Crystal & Space group & Theory & Volume per atom [A^3/atom] & lab value \\
\hline
Lu2Te3 & Fddd & HSE06 & 33.6 & - \\
KZnP & No. 194 & PET-MAD-S 1.6+D3(BJ) (machine-learned potential) & 23.4 & volume 24.48 Å³/atom (diffraction) \\
Ba2Zn2Al & C2/m & r²SCAN & 29.8 & - \\
Sr$_{4}$CaO$_{5}$ & No. 87 & PBEsol & 16.2 & - \\
CoPd$_{2}$Sb$_{8}$ & No. 2 & PET-OMat-S (machine-learned potential) & 24.1 & - \\
TaMo8 & I4/mmm & SevenNet-0 (machine-learned potential) & 16.2 & - \\
Ti$_{2}$TaRu$_{6}$Al$_{3}$ & No. 164 & PBEsol & 13.9 & - \\
Mo$_{2}$WPt$_{6}$Cu$_{3}$ & No. 65 & HSE06 & 14.3 & - \\